First-principles data

[HSE06] Ba₃Sn₂VO₉ (barium tin vanadium oxide) [C2/m]: calculated minimum direct energy gap = 2.90 eV, calculated band gap in the presence of spin-orbit coupling = 2.87 eV
[HSE06] A-type Y2O3 [P-3m1]: calculated minimum direct energy gap = 6.03 eV, calculated band gap in the presence of spin-orbit coupling = 5.75 eV [measured: Y2O3 (Ia-3): band gap = 5.6 eV (approximate); Y2O3 (bixbyite, Ia-3): band gap = 5.5 eV]
[HSE06] C₂₄H₂₃NO₅S [P1]: calculated minimum direct energy gap = 2.99 eV, calculated band gap in the presence of spin-orbit coupling = 2.99 eV
[HSE06] LaYP₂O₈ [P-3m1]: calculated minimum direct energy gap = 6.09 eV, calculated band gap in the presence of spin-orbit coupling = 6.08 eV
[r2SCAN] HoAgS₂ (holmium silver sulfide) [P4₁2₁2] (remark: 4f levels left out): calculated minimum direct energy gap = 2.05 eV
[GW (G0W0@r2SCAN)] MgSn₂O₅ (magnesium tin oxide) [Cmcm]: calculated minimum direct energy gap = 4.55 eV, Z(VBM) = 0.78, Z_CBM = 0.84, calculated band gap in the presence of spin-orbit coupling = 4.40 eV, calculated spin-orbit-corrected direct band-gap energy = 4.56 eV
[HSE06] SrNa₂GeS₄ [R3c]: calculated minimum direct energy gap = 3.82 eV, calculated band gap in the presence of spin-orbit coupling = 3.82 eV [measured: band gap = 3.8 eV (powder, optical absorption edge)]
[HSE06] Na₂RbSbO₄ [I-42m]: calculated minimum direct energy gap = 4.50 eV, calculated band gap in the presence of spin-orbit coupling = 4.48 eV, calculated spin-orbit-corrected direct band-gap energy = 4.48 eV
[HSE06] LiNb₇O₁₂ (lithium niobium oxide) [P2₁/c]: calculated minimum direct energy gap = 0.71 eV
[HSE06] C10H14Cl2N8O3 [P-1]: calculated minimum direct energy gap = 4.69 eV, calculated band gap in the presence of spin-orbit coupling = 4.67 eV
[HSE06] La7MnCl12 [R-3]: calculated minimum direct energy gap = 0.53 eV
[HSE06] PtZn₃Sm₄Ba₄O₁₅ [P6₃mc] (remark: 4f levels left out): calculated minimum direct energy gap = 4.32 eV, calculated band gap in the presence of spin-orbit coupling = 4.13 eV, calculated spin-orbit-corrected direct band-gap energy = 4.17 eV